| Crystal | Symmetry | System | Theory | Remark | Total magnetic moment per atom [μ_B/atom] | lab value |
|---|---|---|---|---|---|---|
| half-Heusler MnNiSb | - | +2.25% biaxial strain in (001), no Poisson relaxation | PBEsol | - | 1.33 | unstrained MnNiSb (F-43m): saturation moment per atom 1.283 μB |
| tetragonal AuCoTi₂ | P4/mmm | - | LDA | - | 0.00 | - |
| trigonal Mn₄TaTi | P-3m1 | - | r2SCAN | doubtful | 0.68 | - |
| tetragonal MnGe₂ | P4/mmm | FM | r2SCAN | - | 1.03 | - |